AsCdPSi in I2$_1$2$_1$2$_1$, no. 24, fixed ZnSiAsP cell by DD-r²SCANH → calculated lowest direct band-gap energy E$_{dir}$ 2.099 eV
LaCuO2 in P63/mmc by DFT (PBEsol) → calculated lowest direct band-gap energy E$_{dir}$ 2.414 eV
strontium hafnate in Imma, no. 74, fixed SrPtO$_3$ cell by GW (G₀W₀@r²SCAN) → calculated lowest direct band-gap energy E$_{dir}$ 5.960 eV; vs expt.: SrHfO3 (Pnma): band gap 6.1 eV (film, spectroscopic ellipsometry)
gamma′-gallium selenide, -3% biaxial strain parallel to (0001) by HSEsol → calculated lowest direct band-gap energy E$_{dir}$ 2.436 eV; vs expt.: unstrained GaSe (phase not stated): smallest direct gap 2.11 eV (77 K, at zone centre, electroreflectance)
Ag$_2$Na$_4$PSb in Amm2, no. 38 by DFT-LDA → calculated lowest direct band-gap energy E$_{dir}$ 0.551 eV
Al2BP2As in I-4m2, -2.4% biaxial strain in the (001) plane, other dimensions held by hybrid DFT (HSE06) → calculated lowest direct band-gap energy E$_{dir}$ 1.559 eV
FeGe2 in P42/mnm by PBE0 → calculated lowest direct band-gap energy E$_{dir}$ 1.999 eV
zinc oxide, shear strain of +4.5% between the [1$\bar{1}$00] and [11$\bar{2}$0] directions by DFT-LDA → calculated lowest direct band-gap energy E$_{dir}$ 0.735 eV; vs expt.: unstrained ZnO (P63mc): band gap 3.3 eV (298 K)
CaCl$_2$I$_2$Rb$_2$ in I4/mmm, no. 139, +2% biaxial strain parallel to (001) by DD-RSH-CAM → calculated lowest direct band-gap energy E$_{dir}$ 6.772 eV
Zr2N2O in I4/mmm, +1.6% biaxial strain in the (001) plane, other dimensions held by hybrid DFT (HSE06) → calculated lowest direct band-gap energy E$_{dir}$ 2.925 eV
HgAsAlSeTe3 in P1 by hybrid DFT (HSE06) → calculated lowest direct band-gap energy E$_{dir}$ 1.697 eV
lead(IV) sulfide in Pnnm, no. 58 by DFT (PBEsol) → calculated lowest direct band-gap energy E$_{dir}$ 0.798 eV